DFT results

Q: What does DFT (PBEsol) give for Mg3Hg4STe6 [R3m]?
A: The volume is 32 Å³ per atom.

Task: estimate the SevenNet-l3i5 (machine-learned potential) result for hcp lutecium (+1.5% strain applied along the [11-20] axis).
Answer: volume 30 Å³ per atom
Experimentally, unstrained Lu (P63/mmc) has a volume of 29.69 Å³/atom (diffraction).